Computed values

## Sn2Ge3STe4 (C2/m)
HSE results
theoretical minimum direct energy gap: 0.422 eV

## niobium oxide dibromide (NbOBr2) (C2/m)
SCAN+rVV10 results
theoretical minimum direct energy gap: 1.038 eV

## Cs2NaSbO4 (I-4)
HSE results
theoretical minimum direct energy gap: 4.502 eV
hole effective mass (harmonic mean over directions): 3.335 m0

## Mg3Al2P4 (C2/c)
GGA-PBEsol results
theoretical minimum direct energy gap: 1.447 eV

## LaYSc2O6 (P4/mmm)
HSE results
theoretical minimum direct energy gap: 4.042 eV

## KAlSe2 (I4/mcm), +1.2% (001) biaxial strain
HSE results
theoretical minimum direct energy gap: 3.941 eV
median energy of optical transitions: 7.226 eV
strain energy: 1.147 meV/atom
mean in-plane stress (negative in compression): 0.594 GPa

## In2B2N3As (Imm2)
r2SCAN+rVV10 results
remark: doubtful: the gap is so narrow that the bands may be crossed or inverted
theoretical minimum direct energy gap: 0.124 eV

## C38H22 (P21/c)
HSE06+D3 results
theoretical minimum direct energy gap: 2.023 eV
hole effective mass (harmonic mean over directions): 3.828 m0

## gamma-gallium(II) selenide (R3m)
DD-r2SCANH results
theoretical minimum direct energy gap: 2.106 eV
experimental value: band gap = 2.0 eV

## CaZrN2 (R-3m)
r2SCAN+rVV10 results
theoretical minimum direct energy gap: 1.464 eV

## ZnO (P3m1), -1.2% uniaxial strain along [11-20]
HSE results
theoretical minimum direct energy gap: 2.397 eV
median energy of optical transitions: 10.16 eV
experimental value: unstrained ZnO (wurtzite, P63mc): band gap = 3.44 eV (single crystal, 10 K, photoluminescence)

## Ba2UP2O10 (C2/m), +1.5% (100) biaxial strain
DD-PBE0 results
theoretical minimum direct energy gap: 6.296 eV